SbSeI in Pnma, substitutional sulfur on the selenium site (S$_\text{Se}$), 1/8 substitution; PBE+D3(BJ); length of lattice vector a 8.598 Å; b 4.104 Å; lattice constant c 10.39 Å; mean dopant–neighbour distance over the 3 closest atoms 2.634 Å; relative change in mean atomic volume -0.700 %
Li4SrSe2Br2 in P4/mmm, Cl substituting for Se, 1 in 8; PBEsol; length of lattice vector a 4.494 Å; lattice constant c 11.24 Å; mean dopant–neighbour distance over the 4 closest atoms 2.474 Å; relative change in mean atomic volume 0.007 %
HfSSe, 2D slab; PBEsol; length of lattice vector a 3.655 Å; average nearest-neighbor distance 2.571 Å; geometric thickness (center to center of the outermost atoms) 3.011 Å; mean interatomic distance between selenium and its 3 nearest neighbouring atoms 2.661 Å
rock salt TlCl; PBEsol; length of lattice vector a 6.333 Å [experiment: TlCl (Fm-3m): a = 6.3 Å (film)]
Sr$_2$Ni$_2$SiGe in Pmm2; PBEsol; length of lattice vector a 3.997 Å; b 4.616 Å; lattice constant c 6.929 Å
W$_3$MoSe$_3$Te$_5$ in Pm, substitutional arsenic on the selenium site (As$_\text{Se}$) (site 1 of 3), 1/6 substitution; PBE+D3(BJ); length of lattice vector a 6.220 Å; b 3.402 Å; lattice constant c 12.97 Å; mean dopant–neighbour distance over the 3 closest atoms 2.600 Å; relative change in mean atomic volume -1.163 %
Na$_2$Li$_2$Ba$_3$SrH$_{12}$ in P$\bar{4}$m2, substitutional mercury on the lithium site (Hg$_\text{Li}$), 1/4 substitution; PBE; length of lattice vector a 5.852 Å; lattice constant c 8.310 Å; mean dopant–neighbour distance over the 6 closest atoms 2.007 Å; relative change in mean atomic volume 3.842 %
WMoS4 in P-6m2; rev-vdW-DF2; length of lattice vector a 3.169 Å; lattice constant c 12.36 Å
GaAlAs2 in Cm, Si substituting for As (site 2 of 6), 5.56% Si; PBE; length of lattice vector a 17.67 Å; b 4.068 Å; lattice constant c 8.137 Å; mean dopant–neighbour distance over the 4 closest atoms 2.424 Å; relative change in mean atomic volume -0.177 %
CoNi$_3$Si$_4$ in R3; PBE; length of lattice vector a 6.356 Å; lattice constant c 7.740 Å
Li$_2$PNO$_6$ in R32, substitutional platinum on the lithium site (Pt$_\text{Li}$), x_Pt = 12.5%; PBE; length of lattice vector a 4.984 Å; lattice constant c 15.85 Å; mean dopant–neighbour distance over the 6 closest atoms 2.399 Å; relative change in mean atomic volume 3.130 %
Ga5PAs4 in R3m, Bi substituting for As (site 1 of 4), 6.25% Bi; PBEsol; length of lattice vector a 3.996 Å; lattice constant c 48.87 Å; mean dopant–neighbour distance over the 4 closest atoms 2.615 Å; relative change in mean atomic volume 1.765 %
ThWB$_4$ in Cmmm; r²SCAN; length of lattice vector a 7.513 Å; b 9.654 Å; lattice constant c 3.762 Å
ordered Cd$_{0.5}$Zn$_{0.5}$S in P3m1; PBEsol; length of lattice vector a 3.937 Å; lattice constant c 6.531 Å
CGe4Si7 in Cm, Ga substituting for Ge (next to 2 Ge and 2 Si), 25% Ga; r²SCAN; length of lattice vector a 14.14 Å; b 3.687 Å; lattice constant c 9.119 Å; mean dopant–neighbour distance over the 4 closest atoms 2.387 Å; relative change in mean atomic volume -0.372 %
cubic Si$_3$N$_4$, substitutional aluminum on the silicon site (Al$_\text{Si}$) (6-fold site), 1/12 substitution; PBE; length of lattice vector a 7.839 Å; mean dopant–neighbour distance over the 6 closest atoms 1.969 Å; relative change in mean atomic volume 1.109 %
ordered Sc$_{0.75}$Al$_{0.25}$N in C2/m; PBE; length of lattice vector a 10.33 Å; b 3.120 Å; lattice constant c 5.427 Å; ρ$_{calc}$ 4.195 g/cm^3; average nearest-neighbor distance 2.175 Å; conventional unit-cell parameter β 99.53 °
MnNi4 in I4/mmm; PBEsol (remark: doubtful); length of lattice vector a 2.421 Å; lattice constant c 17.54 Å; ρ$_{calc}$ 9.360 g/cm^3; average nearest-neighbor distance 2.421 Å; closest atom–atom distance 2.421 Å
ordered WS$_{1.75}$Se$_{0.25}$ in Pm, substitutional gallium on the tungsten site (Ga$_\text{W}$) (site 3 of 4), x_Ga = 12.5%; PBE+D3(BJ); length of lattice vector a 5.568 Å; b 3.216 Å; lattice constant c 12.07 Å; mean dopant–neighbour distance over the 6 closest atoms 2.450 Å; relative change in mean atomic volume 1.762 %
ordered Ta$_{0.5}$Nb$_{0.5}$Al$_3$ in Cmmm, substitutional zirconium on the niobium site (Zr$_\text{Nb}$), in-plane biaxial strain of -0.75%, (010)-oriented ({001} in the tetragonal setting), 1 of 4 sites doped; PBEsol; length of lattice vector a 5.370 Å; b 8.618 Å; lattice constant c 5.370 Å; mean dopant–neighbour distance over the 12 closest atoms 2.831 Å; relative change in mean atomic volume 0.690 %
CdCr2Se4 in I41/amd, Cl substituting for Se, 1 in 16; PBEsol; length of lattice vector a 7.583 Å; lattice constant c 10.68 Å; mean dopant–neighbour distance over the 4 closest atoms 2.614 Å; relative change in mean atomic volume 0.624 %
TaMoCo$_3$Ni$_3$ in Amm2; PBEsol; length of lattice vector a 4.095 Å; b 5.080 Å; lattice constant c 8.805 Å
InGa2SbAs2 in P3m1; PBEsol; length of lattice vector a 4.218 Å; lattice constant c 10.34 Å
LiGdOS in P4/nmm, substitutional zinc on the lithium site (Zn$_\text{Li}$), with 25% zinc and -0.5% equibiaxial strain parallel to (001) in the ordered crystal's frame; PBE; length of lattice vector a 3.860 Å; lattice constant c 8.805 Å; mean dopant–neighbour distance over the 8 closest atoms 2.584 Å; relative change in mean atomic volume 1.750 %